First-principles data

## scandium tantalum oxide ScTaO4 [#65], (100)-oriented surface, 6.7 Å thick film
PBE results
ionization energy: 6.98 eV

## gallium aluminum nitride GaAlN2, (110)-oriented slab, ~10 Å slab cut parallel to the {100} planes of the cubic parent structure
LDA results
ionization energy: 4.76 eV

## zirconium sulfide ZrS2 [#164], 2D sheet, 1 monolayer
PBE+D3(BJ) results
ionization energy: 6.39 eV
measured: ZrS2 (P-3m1): ionisation energy = 6.9 eV (single crystal, (001) face, photoemission threshold)

## monoclinic InSe, 2D sheet, 2 layers thick
PBE+D3(BJ) results
ionization energy: 5.45 eV

## zinc sulfide ZnS, (10-10)-oriented slab, ~10 Å thick
PBE results
ionization energy: 6.00 eV

## yttrium scandium nitride YScN2 [#12], (010)-oriented surface, 8.3 Å thick film
PBEsol results
ionization energy: 2.96 eV

## BeCl2 [P-3m1], sheet, 2 layers
r2SCAN+D4 results
ionization energy: 8.00 eV

## wurtzite AlP [P63mc], (10-10) surface, 10.0 Å film
PBEsol results
ionization energy: 5.71 eV

## molybdenum oxide MoO2 [#227], (001)-oriented surface, 8.1 Å thick film
r2SCAN results
ionization energy: 4.40 eV

## K2ClI [R-3m], (11-20) surface, 11.4 Å film
WC results
ionization energy: 5.02 eV

## SrCdGeTe4, (100) film, about 13 Å thick (on the ordered crystal's own axes)
HSE06@PBE results
ionization energy: 5.77 eV

## tungsten sulfide WS2 [#194], 2D sheet, 5 layers thick
rVV10 results
ionization energy: 5.18 eV
measured: WS2 (R3m): ionisation energy = 5.74 eV (film, 1 layer)

## indium phosphide InP, (110)-oriented slab, ≈10 Å thick, P → Sb substitution at the outermost P sites
PBE+D4 results
ionization energy: 4.09 eV

## Ga2AlSbAs2 (010) surface [#44], 8.3 Å thick film
PBE results
ionization energy: 4.66 eV

## SiGe (010) surface [#38], H-capped slab of thickness 5.9 Å
HSE06 results
ionization energy: 5.08 eV

## Ba2CaMoO6 [Fm-3m], (110) surface, 5.9 Å film
PW91 results
ionization energy: 4.50 eV